Calculated properties

C2HfZr (space group P4/mmm), (110) slab, d_slab = 9.3 Å
functional: r2SCAN
vacuum work function: 4.05 eV

Heusler LiPd2Ge (space group Fm-3m), (110) surface, 6.4 Å film
functional: PBE
vacuum work function: 3.80 eV

zirconium ditelluride (space group P-3m1), atomically thin sheet, 1L
functional: LDA
vacuum work function: 5.13 eV

GeNi2Si (space group Pmn21), (010) slab, d_slab = 5.4 Å
functional: LDA
vacuum work function: 4.96 eV

ZrNiGe2 (space group Pmn21), (100) surface, 5.9 Å film
functional: RPBE
vacuum work function: 4.00 eV

Al2Si (space group P-3m1), (10-10) slab, d_slab = 22.2 Å
functional: PBE
vacuum work function: 4.19 eV

CNTaTi (space group R3m), (11-20) slab, d_slab = 7.7 Å
functional: r2SCAN
vacuum work function: 3.54 eV

C2CrTi (space group R-3m), (11-20) slab, d_slab = 7.3 Å
functional: LDA
remark: doubtful
vacuum work function: 4.45 eV

B4Co2Mo, (001)-oriented slab, film thickness ~12 Å
functional: r2SCAN
vacuum work function: 5.08 eV

half-Heusler CuMgSn, (110) slab, d_slab = 6.5 Å
functional: LDA
vacuum work function: 4.38 eV

FeB-type hafnium monosilicide, (001) slab, d_slab = 10.4 Å
functional: PBEsol
vacuum work function: 4.09 eV

CrPtTe2 (space group P-3m1), (10-10) slab, d_slab = 10.9 Å
functional: HSEsol
remark: doubtful: this k-mesh is coarse for a metal
vacuum work function: 4.81 eV

dicobalt germanide (space group Pnma), (010) slab, d_slab = 5.7 Å
functional: PBEsol
vacuum work function: 4.81 eV

NbTa, (010)-oriented slab, t_film ≈ 14 Å, surface ∥ parent {110}_cubic
functional: PBEsol
vacuum work function: 4.71 eV

C3Si5 (space group R3m), (11-20) slab, d_slab = 4.8 Å
functional: PBE
vacuum work function: 4.68 eV

Ti4CrFe2Ni (space group R3m), (11-20) surface, 6.3 Å film
functional: r2SCAN+rVV10
remark: doubtful
vacuum work function: 4.55 eV

1T-nickel ditelluride (space group P-3m1), (10-10) slab, d_slab = 9.9 Å
functional: PBEsol
vacuum work function: 4.76 eV
measured: NiTe2 (P-3m1): work function 4.5 eV (single crystal, (0001) face, 300 K, low-energy cutoff in two-photon photoemission)

GePd2Si (space group Pmn21), (100) slab, d_slab = 6.9 Å
functional: PBEsol
vacuum work function: 4.64 eV

Al2NP (space group R-3m), (11-20) slab, d_slab = 9.4 Å
functional: PBEsol
vacuum work function: 4.65 eV

HfSe6Zr (space group Pm), atomically thin sheet, layer count 2
functional: PBE+D3(BJ)
vacuum work function: 5.19 eV

AgAu2 (space group P-3m1), (11-20) slab, d_slab = 7.2 Å
functional: LDA
vacuum work function: 5.10 eV

NiAs, (11-20) film, about 7 Å thick, with Co for the outermost Ni
functional: PBEsol
vacuum work function: 4.79 eV

palladium ditelluride, (10-10)-oriented slab, film thickness ~10 Å
functional: PBEsol
vacuum work function: 4.86 eV

CuO2Pt (space group Pmna), (110) slab, d_slab = 9.9 Å
functional: r2SCAN
vacuum work function: 5.09 eV